DFT results

Measurements on undoped SiC (phase not stated) find a band gap of 2.3 eV (298 K, one of two polymorphs). We ran GGA-PBEsol on P substituting for Si (site 3 of 5) in SiC (No. 156) (1-in-20 replacement) and found that its theoretical maximum bandgap in the neighbourhood of the Fermi energy is 1.560 eV and its theoretical E$_{LUMO}$ − E$_{HOMO}$ is 0.000 eV.
When Lu2TaNbO8 (P2) is calculated with HSE06@PBE, the theoretical maximum bandgap in the neighbourhood of the Fermi energy is 5.656 eV and the theoretical E$_{LUMO}$ − E$_{HOMO}$ is 5.656 eV.
We ran GGA-PBEsol on ScAl$_{3}$O$_{6}$ (No. 164) and found that its theoretical maximum bandgap in the neighbourhood of the Fermi energy is 4.113 eV and its theoretical E$_{LUMO}$ − E$_{HOMO}$ is 4.113 eV.
In experiments on GeSb4Te7 (amorphous), the optical gap is 0.5 eV (film, optical transmission). When Mn substituting for Sb (site 2 of 2) in hexagonal GeSb$_{4}$Te$_{7}$ (1-in-12 replacement) is calculated with rev-vdW-DF2 (remark: doubtful: the moment doesn't fit the electron count, so bands are partly filled on this k-mesh), the theoretical maximum bandgap in the neighbourhood of the Fermi energy is 0.267 eV and the theoretical E$_{LUMO}$ − E$_{HOMO}$ is 0.000 eV.
Experimentally, InSe (P63/mmc) has a band gap of 1.34 eV (12 K, photoluminescence). When β-InSe (No. 194) is calculated with PBE+D3(BJ), the theoretical maximum bandgap in the neighbourhood of the Fermi energy is 0.400 eV and the theoretical E$_{LUMO}$ − E$_{HOMO}$ is 0.400 eV.
When ordered Hf$_{0.75}$Zr$_{0.25}$O$_{2}$ (No. 10) is calculated with TPSS, the theoretical maximum bandgap in the neighbourhood of the Fermi energy is 3.951 eV and the theoretical E$_{LUMO}$ − E$_{HOMO}$ is 3.951 eV.
When Ba substituting for K in RbKCl2 (P4/mmm) (1 in 8) is calculated with r²SCAN, the theoretical maximum bandgap in the neighbourhood of the Fermi energy is 5.740 eV and the theoretical E$_{LUMO}$ − E$_{HOMO}$ is 0.000 eV.
We ran r²SCAN on a neutral Cl monovacancy (site 1 of 3) in Tl$_{5}$RbCl$_{5}$Br (No. 47) (24-atom simulation cell) and found that its theoretical maximum bandgap in the neighbourhood of the Fermi energy is 2.473 eV and its theoretical E$_{LUMO}$ − E$_{HOMO}$ is 0.000 eV.
When Bi substituting for Ge (site 2 of 2) in SnGeSiN$_{4}$ (No. 6) (1-in-4 replacement) is calculated with PBE0, the theoretical maximum bandgap in the neighbourhood of the Fermi energy is 0.818 eV and the theoretical E$_{LUMO}$ − E$_{HOMO}$ is 0.000 eV.
When WMo2S3Se3 (Cm) is calculated with GFN1-xTB (tight binding) (remark: doubtful: it relaxed to a cell whose proportions differ from the given one's by over 8%), the theoretical maximum bandgap in the neighbourhood of the Fermi energy is 1.258 eV and the theoretical E$_{LUMO}$ − E$_{HOMO}$ is 1.258 eV.
Experiment gives unstrained AlN (wurtzite, P63mc) a band gap of 6.2 eV (300 K, direct). When AlN (biaxially strained by +0.75% in the (0001) plane) is calculated with rSCAN, the theoretical maximum bandgap in the neighbourhood of the Fermi energy is 4.682 eV and the theoretical E$_{LUMO}$ − E$_{HOMO}$ is 4.682 eV.
We ran B3LYP on N substituting for O (next to 2 Al and 2 Hf) in Al$_{4}$HfTiO$_{10}$ (No. 38) (5% N-doped) and found that its theoretical maximum bandgap in the neighbourhood of the Fermi energy is 2.579 eV, its theoretical E$_{LUMO}$ − E$_{HOMO}$ is 2.091 eV, its M$_{tot}$ per cell is 1 Bohr magnetons and its largest local spin magnetic moment μ$_{spin}$ is 0.534 Bohr magnetons.